Q: What does GGA-PBEsol give for Pd2Ag2Al in I4/mmm (+4.5% shear strain between [100] and [001]) (remark: without LO-TO splitting)?
A: The maximum zone-center phonon frequency (no LO-TO splitting) is 342 cm⁻¹.

Task: estimate the r²SCAN result for α-PbO2-type GeO$_{2}$ (under +3% shear between [010] and [100]).
Answer: static dielectric constant κ 13.2
Experimentally, unstrained GeO2 (P42/mnm) has a static permittivity of 14.5 (single crystal, in the basal plane, infrared reflectance).

Q: What does GGA-PBEsol give for Mg$_{5}$InZn in P4/mmm?
A: The lowest Γ-point phonon frequency excluding acoustic modes (imaginary reported as negative) is 89.82 cm⁻¹, the ρ$_{ab}$ (phonon-limited, 300 K) is 6.868 μΩ·cm, the c-axis resistivity due to electron-phonon scattering at 300 K is 6.326 μΩ·cm, the λ is 0.339 and the electronic MFP λ$_{e}$ (T = 300 K) is 16.30 nm.

Q: What does HSE give for CaZnOS in P6$_{3}$mc (remark: without LO-TO splitting)?
A: The maximum zone-center phonon frequency (no LO-TO splitting) is 622 cm⁻¹.

Task: estimate the r²SCAN result for LiCd2GaS4 in I-42m (+3% biaxial strain in the (001) plane).
Answer: energy difference ΔE with respect to the unstrained lattice 5.356 meV/atom and average in-plane stress (tensile positive) 1.224 GPa

Task: estimate the HSE result for Ba3Sr in P4/mmm.
Answer: average band velocity magnitude at E$_{F}$ 2.807 10⁵ m/s

Q: What does HSE12 give for Cd$_{7}$Sn in Fm$\bar{3}$m (constrained to the Ag$_{7}$Sn lattice)?
A: The calculated VBM–CBM gap is 0.00 eV.

Q: What does HSE give for WFe$_{5}$ in P$\bar{6}$2m?
A: The bulk modulus B$_{0}$ is 331 GPa.

Q: What does HSE give for ordered Ta$_{0.5}$Nb$_{0.5}$CoSi$_{0.75}$Ge$_{0.25}$ in I$\bar{4}$2m?
A: The average volume per atom is 14.5 Å3/atom.

Q: What does r²SCAN give for RhPtNiAl3 in P3m1 (-3% biaxial strain in the (0001) plane)?
A: The DOS near E$_{F}$ (about ±0.2 eV) is 0.484 states/eV per atom, the orientationally averaged unscreened plasma frequency is 6.277 eV, the bare in-plane plasma frequency ω$_{p}$,ab is 6.234 eV, the ω$_{p}$ ∥ c is 6.362 eV, the mean ρ$_{0}$ × λ over crystal directions is 8.960 10⁻¹⁶ Ω m² and the resistivity–mean free path product in the basal plane is 9.227 10⁻¹⁶ Ω m².

Q: What does PET-MAD-S 1.6 (machine-learned potential) give for Al$_{3}$As$_{2}$Sb in P3m1?
A: The bulk modulus B$_{0}$ is 61 GPa.

Task: estimate the PET-OMAD-S (machine-learned potential) result for ordered Ga$_{1.5}$Al$_{0.5}$PN in Cmm2.
Answer: average volume per atom 15.2 Å3/atom

Task: estimate the PET-OMat-S (machine-learned potential) result for Ag$_{2}$CoAl$_{3}$ in P4/mmm (constrained to the Ir$_{2}$CoAl$_{3}$ lattice).
Answer: lowest Γ-point phonon frequency excluding acoustic modes (imaginary reported as negative) 100.0 cm⁻¹

Task: estimate the HSE result for RbScZnBr$_{6}$ in P312.
Answer: calculated direct band gap 4.287 eV

Q: What does DFT-LDA give for tetragonal barium cadmium tungsten oxide (Ba2CdWO6) in I4/m (at 2 GPa)?
A: The average volume per atom is 13.9 Å3/atom.

Task: estimate the GGA-PBEsol result for BiPO4 in Cmcm.
Answer: bulk modulus B$_{0}$ 83 GPa
When BiPO4 (monazite-type monoclinic (phase II), P21/c) is measured, the bulk modulus is 101 GPa (300 K, high-pressure powder XRD).

Q: What does revTPSS give for ordered Rb$_{0.5}$K$_{0.5}$ZnP in P$\bar{3}$m1?
A: The m$_{h}$* (harmonic average over directions) is 0.195 m0.

Task: estimate the GGA-PBEsol result for CuAu2SbSe4 in I-4.
Answer: bulk modulus B$_{0}$ 68 GPa

Q: What does PET-OMAD-S (machine-learned potential) give for Ga$_{3}$BN$_{4}$ in P$\bar{4}$3m?
A: The enthalpy of mixing ΔH$_{mix}$ from the F$\bar{4}$3m end members BN and GaN is 192.6 meV/atom.

Q: What does SevenNet-l3i5 (machine-learned potential) give for α-Sr2VO4 in I4/mmm (remark: without LO-TO splitting)?
A: The maximum zone-center phonon frequency (no LO-TO splitting) is 554 cm⁻¹.
Measurements on it find a highest zone-centre phonon of 612 cm⁻¹ (tetragonal K2NiF4-type, ceramic, 13 K, infrared reflectivity).

Task: estimate the GGA-PBEsol result for Ca$_{3}$Nb$_{2}$O$_{8}$ in C2/m (remark: doubtful).
Answer: m$_{h}$* (harmonic average over directions) 2.392 m0

Q: What does GGA-PBEsol give for Zr$_{5}$NbAu$_{2}$ in P$\bar{4}$m2?
A: The elastic modulus C$_{33}$ is 279.0 GPa, the elastic modulus C$_{44}$ is 53.64 GPa, the ν$_{H}$ is 0.295, the longitudinal wave speed c$_{L}$ in a polycrystal is 4.816 km s⁻¹, the transverse wave speed c$_{T}$ in a polycrystalline solid is 2.598 km s⁻¹ and the Debye temperature (elastic) is 319.8 K.

Task: estimate the PET-MAD-S 1.6 (machine-learned potential) result for In$_{2}$Au$_{4}$SbBi in Fmmm.
Answer: average volume per atom 23.7 Å3/atom

Q: What does HSE give for K2RbSc3Te6 in Cm?
A: The calculated VBM–CBM gap is 1.68 eV.

Task: estimate the GGA-PBEsol result for Tl4As3Bi in Amm2.
Answer: calculated density 7.940 g/cc, nearest-neighbor distance averaged over all atoms 2.732 Å, unit-cell parameter a 4.466 Å, unit-cell edge length b 9.058 Å, lattice constant c 12.94 Å and average Tl-site bond length (4 nearest neighbors) 2.773 Å

Task: estimate the GGA-PBEsol result for ordered In$_{0.75}$Al$_{0.25}$As$_{0.5}$Sb$_{0.5}$ in Cmm2 (-0.5% uniaxial strain parallel to [010]).
Answer: average volume per atom 29.8 Å3/atom

Task: estimate the PET-OMAD-S (machine-learned potential) result for ordered MgSe$_{0.6}$Te$_{0.4}$ in Imm2.
Answer: polycrystalline shear modulus in the Voigt-Reuss-Hill approximation 12.48 GPa, modulus of elasticity (Hill average) 33.92 GPa, ν$_{H}$ 0.359, longitudinal wave speed c$_{L}$ in a polycrystal 4.002 km s⁻¹, transverse wave speed c$_{T}$ in a polycrystalline solid 1.878 km s⁻¹ and Debye temperature (elastic) 205.3 K

Task: estimate the SevenNet-l3i5+D3(BJ) (machine-learned potential) result for KMgZnBO$_{3}$Cl$_{2}$ in R3.
Answer: transverse wave speed c$_{T}$ in a polycrystalline solid 2.321 km s⁻¹ and Debye temperature (elastic) 280.5 K

Task: estimate the MACE-MPA-0 (machine-learned potential) result for CaCo$_{2}$Si$_{2}$N in I4/mmm.
Answer: average volume per atom 13.5 Å3/atom

Task: estimate the HSE result for BaAgAl$_{3}$ in I4mm.
Answer: DOS near E$_{F}$ (about ±0.2 eV) 0.372 states/eV per atom

Q: What does HSE give for PbSi$_{2}$ in P2/m?
A: The calculated VBM–CBM gap is 0.00 eV.

Q: What does r²SCAN give for LiIrSe2 in R-3m?
A: The average volume per atom is 18.6 Å3/atom.